Calculated properties

- Zr2TaFe [P4mm]: PET-OMat-S (machine-learned potential) shear modulus (Hill average) 32.15 GPa, Young's modulus (Hill average) 88.19 GPa, elastic constant C11 191.2 GPa, elastic constant C12 76.58 GPa, elastic constant C13 96.68 GPa, elastic constant C33 124.7 GPa
- Rb4AuBr2Cl [P2/m]: DFT-PBEsol shear modulus (Hill average) 6.74 GPa, Young's modulus (Hill average) 17.38 GPa, Poisson's ratio (Hill average) 0.288, longitudinal speed of sound in a polycrystal 2.409 km/s, transverse speed of sound in a polycrystal 1.313 km/s, elastic Debye temperature 128.6 K
- Ag4CoIr3Te8 [R-3m]: DFT-PBEsol shear modulus (Hill average) 17.09 GPa, Young's modulus (Hill average) 47.55 GPa, elastic constant C11 98.25 GPa, elastic constant C12 44.62 GPa, elastic constant C13 52.22 GPa, elastic constant C33 191.0 GPa
- Ba2H2Br3Cl [Pm]: DFT-r2SCAN shear modulus (Hill average) 8.78 GPa, Young's modulus (Hill average) 23.87 GPa, energy of mixing from BaHBr2 and BaHCl2 in the P2/m structure 6.962 meV/atom, Poisson's ratio (Hill average) 0.360, longitudinal speed of sound in a polycrystal 3.135 km/s, transverse speed of sound in a polycrystal 1.467 km/s
- V2OF4 [C2/c]: PET-OMat-S (machine-learned potential) shear modulus (Hill average) 34.98 GPa, Young's modulus (Hill average) 88.72 GPa, Poisson's ratio (Hill average) 0.268, longitudinal speed of sound in a polycrystal 5.483 km/s, transverse speed of sound in a polycrystal 3.086 km/s, elastic Debye temperature 440.2 K
- Pd2Cu5 [C2/m]: EAM (force field) shear modulus (Hill average) 30.31 GPa, Young's modulus (Hill average) 84.25 GPa, highest zone-centre vibration of the computed cell 230.6 cm⁻¹, Poisson's ratio (Hill average) 0.390, longitudinal speed of sound in a polycrystal 4.131 km/s, transverse speed of sound in a polycrystal 1.756 km/s
- Ge3Si3N8 [Cc]: MACE-MPA-0 (machine-learned potential) shear modulus (Hill average) 100.8 GPa, Young's modulus (Hill average) 255.6 GPa, Poisson's ratio (Hill average) 0.268, Vickers hardness (empirical estimate) 15.22 GPa, longitudinal speed of sound in a polycrystal 8.701 km/s, transverse speed of sound in a polycrystal 4.901 km/s
- Ti2TeSe6 [C2/m]: SevenNet-0+D3(BJ) (machine-learned potential) shear modulus (Hill average) 10.98 GPa, Young's modulus (Hill average) 29.67 GPa, Poisson's ratio (Hill average) 0.352
- ScRh6Ga5 [Cmmm]: PET-OMat-S (machine-learned potential) shear modulus (Hill average) 59.08 GPa, Young's modulus (Hill average) 158.8 GPa, Poisson's ratio (Hill average) 0.344, longitudinal speed of sound in a polycrystal 5.054 km/s, transverse speed of sound in a polycrystal 2.464 km/s, elastic Debye temperature 338.9 K
- W4AlSe8 [F-43m]: PET-MAD-S 1.6 (machine-learned potential) (remark: doubtful: the cell is unstable against strain in DFT) shear modulus (Hill average) 48.29 GPa, Young's modulus (Hill average) 123.8 GPa, elastic constant C11 147.7 GPa, elastic constant C12 67.58 GPa, elastic constant C44 54.71 GPa, Poisson's ratio (Hill average) 0.281
- NiAg6Zn [P4/mmm]: MACE-MPA-0 (machine-learned potential) shear modulus (Hill average) 29.72 GPa, Young's modulus (Hill average) 80.06 GPa, elastic constant C11 137.9 GPa, elastic constant C12 44.67 GPa, elastic constant C13 77.45 GPa, elastic constant C33 109.2 GPa
- MgCd2Y4Ag [I4mm]: PET-MAD-S 1.6 (machine-learned potential) shear modulus (Hill average) 27.82 GPa, Young's modulus (Hill average) 71.44 GPa, highest zone-centre vibration of the computed cell 225.7 cm⁻¹, energy of mixing from Mg3Y4Ag and Cd3Y4Ag in the P4/mmm structure 2.012 meV/atom, Poisson's ratio (Hill average) 0.284, longitudinal speed of sound in a polycrystal 4.009 km/s
- TiV3 [P4/nmm]: MEAM (force field) shear modulus (Hill average) 83.93 GPa, Young's modulus (Hill average) 211.2 GPa, elastic constant C11 268.6 GPa, elastic constant C12 78.64 GPa, elastic constant C13 83.88 GPa, elastic constant C33 281.9 GPa
- CoPSe [Pbca]: DFT-PBEsol shear modulus (Hill average) 113.5 GPa, Young's modulus (Hill average) 273.5 GPa, Poisson's ratio (Hill average) 0.205, longitudinal speed of sound in a polycrystal 6.825 km/s, transverse speed of sound in a polycrystal 4.159 km/s, elastic Debye temperature 564.2 K
- AuGa5Te8 [P-42m]: SG4 shear modulus (Hill average) 18.03 GPa, Young's modulus (Hill average) 46.16 GPa, elastic constant C11 53.65 GPa, elastic constant C12 31.38 GPa
- La2Se3S [Imm2]: MACE-MPA-0+D3(BJ) (machine-learned potential) shear modulus (Hill average) 21.70 GPa, Young's modulus (Hill average) 56.89 GPa, highest zone-centre vibration of the computed cell 356.6 cm⁻¹, energy of mixing from LaSe2 and LaS2 in the Immm structure 40.26 meV/atom, Poisson's ratio (Hill average) 0.311, longitudinal speed of sound in a polycrystal 3.801 km/s
- zinc-blende InSb [F-43m]: MACE-MPA-0 (machine-learned potential) shear modulus (Hill average) 16.91 GPa, Young's modulus (Hill average) 44.48 GPa, elastic constant C11 52.42 GPa, elastic constant C12 34.06 GPa, elastic constant C44 25.43 GPa, Poisson's ratio (Hill average) 0.316; vs experiment: shear modulus 22.1 GPa (isotropic average of measured elastic constants), Young's modulus 61.9 GPa (zincblende, isotropic polycrystal average), C11 66.69 GPa (single crystal, 300 K), C12 36.7 GPa (zincblende, 298 K), C44 30.2 GPa (single crystal, 300 K), Poisson's ratio 0.298 (isotropic average of measured elastic constants)
- Pb4SnSSe4 [I4/m]: DFT-PBEsol shear modulus (Hill average) 31.01 GPa, Young's modulus (Hill average) 78.42 GPa, elastic constant C11 125.0 GPa, elastic constant C12 29.08 GPa, elastic constant C13 12.04 GPa, elastic constant C33 142.7 GPa
- BeZnGe2As4 [I-4]: PET-MAD-S 1.6+D3(BJ) (machine-learned potential) shear modulus (Hill average) 45.61 GPa, Young's modulus (Hill average) 112.5 GPa, elastic constant C11 111.5 GPa, elastic constant C12 49.21 GPa, elastic constant C13 49.10 GPa, elastic constant C33 113.4 GPa
- Nb2MoWPt2Al10 [Fmm2]: PET-OMat-S (machine-learned potential) shear modulus (Hill average) 83.89 GPa, Young's modulus (Hill average) 211.3 GPa, highest zone-centre vibration of the computed cell 418.2 cm⁻¹, energy of mixing from NbMoPtAl5 and NbWPtAl5 in the Pmm2 structure -0.482 meV/atom, Poisson's ratio (Hill average) 0.259, longitudinal speed of sound in a polycrystal 5.872 km/s
- La2Ir2ZnPd [C2/m]: PET-OMAD-S (machine-learned potential) shear modulus (Hill average) 39.34 GPa, Young's modulus (Hill average) 107.2 GPa, energy of mixing from LaIrPd and LaIrZn in the Imma structure -56.36 meV/atom, Poisson's ratio (Hill average) 0.363, longitudinal speed of sound in a polycrystal 3.858 km/s, transverse speed of sound in a polycrystal 1.789 km/s
- RhPdZnGa [F-43m]: PET-MAD-S 1.6 (machine-learned potential) shear modulus (Hill average) 51.80 GPa, Young's modulus (Hill average) 140.9 GPa, elastic constant C11 197.8 GPa, elastic constant C12 152.3 GPa, elastic constant C44 88.93 GPa, Poisson's ratio (Hill average) 0.360
- Ba2SrMg3O6 [C2]: HSEsol shear modulus (Hill average) 43.68 GPa, Young's modulus (Hill average) 113.3 GPa, highest zone-centre vibration of the computed cell 663.9 cm⁻¹, energy of mixing from BaMgO2 and SrMgO2 in the P3121 structure 3.641 meV/atom, Poisson's ratio (Hill average) 0.297, longitudinal speed of sound in a polycrystal 5.718 km/s
- Ti2CO [I41/amd]: MACE-MPA-0 (machine-learned potential) shear modulus (Hill average) 148.3 GPa, Young's modulus (Hill average) 363.2 GPa, elastic constant C11 541.4 GPa, elastic constant C12 121.7 GPa, elastic constant C13 100.7 GPa, elastic constant C33 315.0 GPa